| compound | symmetry | method | average volume per atom [Å3/atom] | experiment |
|---|---|---|---|---|
| NaPd | P63/mmc, No. 194 | r²SCAN | 23.9 | - |
| TlBa2BiO6 | Fm-3m, No. 225 | GGA-PBEsol | 15.8 | - |
| CaCuZnSi2 | I-4m2, No. 119 | r2SCAN+rVV10 | 16.6 | - |
| MoSe2 | Pnnm, No. 58 | r2SCAN+rVV10 | 19.1 | - |
| Rb3AgO2 | Ibam, No. 72 | r²SCAN | 23.9 | Rb3AgO2 (P212121): volume = 24.55 Å³/atom (diffraction) |
| Na4MgCr3O12 | I-4, No. 82 | r²SCAN | 12.8 | - |
| CsLuS2 | R-3m, No. 166 | r2SCAN+rVV10 | 27.3 | - |
| Y2SeS2 | Immm, No. 71 | r²SCAN | 27.7 | - |